α-magnesium bismuthide in P-3m1, No. 164 by DFT (PBE) -> G_H 13.67 GPa, Young's modulus E in the Hill approximation 36.52 GPa, single-crystal elastic constant C11 60.10 GPa, single-crystal elastic constant C12 32.39 GPa, single-crystal elastic constant C13 19.91 GPa, single-crystal elastic constant C33 67.92 GPa [experimental value: shear modulus = 13.4 GPa (resonant ultrasound spectroscopy), Young's modulus = 36 GPa (by resonant ultrasound spectroscopy)]
sulvanite copper niobium sulfide in P-43m, No. 215 by PET-OMAD-S (machine-learned potential) -> G_H 25.60 GPa, Young's modulus E in the Hill approximation 64.13 GPa, single-crystal elastic constant C11 97.11 GPa, single-crystal elastic constant C12 16.26 GPa, single-crystal elastic constant C44 18.69 GPa, ν_VRH 0.253
rocksalt rubidium fluoride in Fm-3m, No. 225 by SCAN -> G_H 14.63 GPa, Young's modulus E in the Hill approximation 38.14 GPa, single-crystal elastic constant C11 69.76 GPa, single-crystal elastic constant C12 13.61 GPa, single-crystal elastic constant C44 9.16 GPa [experimental value: shear modulus = 13 GPa (rocksalt), Young's modulus = 33.35 GPa (NaCl structure, polycrystal, 298 K, Voigt-Reuss-Hill average of single-crystal constants, from single-crystal elastic constants), C11 = 55.3 GPa (295 K), C12 = 13.5 GPa, C44 = 9.1 GPa (rock salt, single crystal)]
B2 PdCu in Pm-3m, No. 221 by MACE-MPA-0 (machine-learned potential) -> G_H 44.55 GPa, Young's modulus E in the Hill approximation 121.2 GPa, single-crystal elastic constant C11 160.9 GPa, single-crystal elastic constant C12 135.3 GPa, single-crystal elastic constant C44 95.64 GPa, ν_VRH 0.360
gamma-TiAl in P4/mmm by MACE-MPA-0 (machine-learned potential) -> G_H 71.00 GPa, Young's modulus E in the Hill approximation 179.1 GPa, single-crystal elastic constant C11 227.0 GPa, single-crystal elastic constant C12 46.48 GPa, single-crystal elastic constant C13 101.7 GPa, single-crystal elastic constant C33 172.1 GPa [experimental value: TiAl (L1_0 (gamma), P4/mmm): Young's modulus = 176.9 GPa (polycrystal, 298 K, single-phase, composition off-stoichiometric, as extruded, tensile test); TiAl (γ, P4/mmm): shear modulus = 75.7 GPa (298 K)]
CdHgSe2 in R3m by DFT (PBEsol) -> G_H 14.59 GPa, Young's modulus E in the Hill approximation 40.01 GPa, single-crystal elastic constant C11 76.89 GPa, single-crystal elastic constant C12 42.37 GPa, single-crystal elastic constant C13 36.99 GPa, single-crystal elastic constant C33 80.16 GPa
half-Heusler HfPtGe by PET-OMAD-S (machine-learned potential) -> G_H 58.55 GPa, Young's modulus E in the Hill approximation 156.2 GPa, single-crystal elastic constant C11 212.8 GPa, single-crystal elastic constant C12 129.2 GPa, single-crystal elastic constant C44 73.40 GPa, ν_VRH 0.334
ScAl2N3 in P3m1, No. 156, under uniaxial strain of +2% in the [0001] direction by DFT (PBEsol) -> G_H 57.14 GPa, Young's modulus E in the Hill approximation 153.9 GPa, single-crystal elastic constant C11 306.5 GPa, single-crystal elastic constant C12 111.3 GPa, single-crystal elastic constant C13 76.99 GPa